## MnSe2 (Pa-3)
LAK results
maximum site-projected spin moment: 4.495 μ_B
measured: MnSe2 (cubic, Pa-3): ordered moment = 5 μB (for Mn, 4.2 K)

## cuprokalininite (CuCr2S4), 1.5 GPa
HSE06 hybrid DFT results
maximum site-projected spin moment: 2.975 μ_B

## scandium copper chromium sulfide (ScCuCr2S4) (P4/mmm)
DFT (PBEsol) results
maximum site-projected spin moment: 0.765 μ_B

## strontium cobalt aluminum oxide (Sr2CoAl3O8) (P21)
r2SCAN meta-GGA results
maximum site-projected spin moment: 2.990 μ_B

## MnCr2CGe (I4/mcm)
DFT (PBE) results
maximum site-projected spin moment: 2.120 μ_B

## lithium magnesium manganese oxide (Li2MgMn3O8) (R-3m)
r2SCAN meta-GGA results
maximum site-projected spin moment: 2.573 μ_B
measured: Li2MgMn3O8 (cation-ordered cubic spinel, P4332): ordered moment = 3 μB (powder, for Mn, 1.8 K, SQUID magnetisation isotherm up to 7 T)

## cadmium cobalt oxide (Cd4CoO5) (C2/m)
PBE+U results
maximum site-projected spin moment: 2.720 μ_B

## Mn2SSe (C222)
RPBE results
maximum site-projected spin moment: 4.209 μ_B

## intermetallic Fe3PtNi (P4mm), +2.4% [001] uniaxial strain
DFT (PBEsol) results
maximum site-projected spin moment: 2.755 μ_B
applied uniaxial stress (σ > 0 for tension): 3.038 GPa

## La3FeAl2O9 (P4/mmm)
DFT (PBE) results
remark: doubtful: the k-mesh, or the interpolation on it, may be too coarse
maximum site-projected spin moment: 2.242 μ_B

## nickel molybdenum oxide (Ni2MoO6) (P42/mnm)
PBE+U results
maximum site-projected spin moment: 1.470 μ_B

## orthorhombic GdScO3, -1.5% biaxial strain parallel to (001)
DFT (PBE) results
maximum site-projected spin moment: 6.774 μ_B
energy difference ΔE with respect to the unstrained lattice: 5.575 meV/atom
mean in-plane stress σ_∥ (positive = tensile): -4.460 GPa